{"formula": "ZrSiC2", "sg": "P63mc", "case": "(10-10) surface, 11.4 Å film", "xc": "PBEsol", "mean distance to the nearest neighbour [Å]": 1.935, "distance between the film's outermost nuclei [Å]": 11.13, "shortest distance between two atoms [Å]": 1.793}
{"formula": "PdSeO₃", "sg": "P2₁/m", "case": "two-dimensional crystal, 1 layer thick", "xc": "LAK", "remark": "doubtful: it includes the strain energy of another functional's geometry", "formation energy [eV/atom]": -0.8}
{"formula": "ordered Sn₀.₄Si₀.₆", "sg": "R3m", "case": "V_Si⁰ (site 2 of 6), 30-atom supercell, Si-rich conditions", "xc": "PBEsol", "formation energy [eV]": 1.7}
{"formula": "stishovite (SiO2)", "sg": "P42/mnm", "case": "(100) surface, 12.7 Å film", "xc": "r²SCAN+D3(BJ)", "computed smallest direct gap [eV]": 5.349, "observed": "bulk SiO2 (P42/mnm): optical gap = 8.75 eV (single crystal, 290 K, optical absorption threshold)"}
{"formula": "Hf₂TiC₃", "sg": "P3̄m1", "xc": "PBEsol", "volume [Å³/atom]": 12}
{"formula": "Co", "case": "film with its surfaces parallel to the (0001) planes, approximately 12 Å thick, with Ru on the outermost Co sites", "xc": "PW91", "work function [eV]": 5.3}
{"formula": "ordered Hf₁.₅Zr₀.₅CN", "sg": "Pm", "case": "V_N⁰ (next to 5 Hf and 1 Zr), 32-atom cell, chemical potentials of the pure elements", "xc": "PET-OMat-S (machine-learned potential)", "formation energy [eV]": 3.4}
{"formula": "Zn₂PCl", "case": "two-dimensional crystal", "xc": "PBE", "remark": "doubtful", "ionization energy [eV]": 4.1}
{"formula": "MnB₂", "sg": "P6/mmm", "case": "Cᵢ⁰, 24-atom supercell", "xc": "r2SCAN", "remark": "not the ground state", "density of states within about 0.4 eV of the Fermi level [states/eV per atom]": 0.371, "spin polarisation near the Fermi level [%]": 7.92, "net spin moment of the cell [μB]": 16.07, "largest spin moment on one atom [μB]": 2.359}
{"formula": "B2 CoFe", "sg": "Pm-3m", "case": "(110) surface, 6.0 Å film", "xc": "LDA", "remark": "doubtful: it includes the strain energy of another functional's geometry", "surface energy [J/m2]": 3.4}
{"formula": "Ca10ZnCdO12", "sg": "C2/m", "xc": "PBE", "energy of mixing from Ca5ZnO6 and Ca5CdO6 in the P2/m structure [meV/atom]": 1.617}
{"formula": "Ag₄Li₃Zn", "sg": "Im3̄m", "xc": "r2SCAN", "density [g/cm³]": 7.079, "mean distance to the nearest neighbour [Å]": 2.702, "lattice constant a [Å]": 6.239, "mean distance from Zn to its 8 nearest neighbours [Å]": 2.702, "mean distance from Li to its 8 nearest neighbours [Å]": 2.702}
{"formula": "ordered Hg₀.₅Zn₀.₅Te", "sg": "P3m1", "case": "Te_Hg⁰, 36-atom cell, chemical potentials of the pure elements", "xc": "PET-OMAD-S (machine-learned potential)", "formation energy [eV]": 1.8}
{"formula": "Ga3Al3P2N4", "sg": "Cm", "xc": "PBE", "computed widest gap near the Fermi level [eV]": 2.440, "computed gap between filled and empty levels [eV]": 2.440}
{"formula": "ordered InAs₀.₆Sb₀.₄", "sg": "I4̄m2", "case": "(100) surface plane, 6.7 Å thick", "xc": "PBE+D4", "remark": "doubtful: the gap is so narrow that the bands may be crossed or inverted", "computed smallest direct gap [eV]": 0.577, "observed": "InAs0.6Sb0.4 (random alloy without CuPt ordering, F-43m): band gap = 0.12 eV (film, 13 K, photoluminescence)"}
{"formula": "KLaTiO4", "sg": "P4/nmm", "case": "(100) surface, 9.5 Å film", "xc": "HSE06", "computed band gap [eV]": 4.1, "observed": "bulk KLaTiO4 (P4/nmm): band gap = 4.09 eV (powder)"}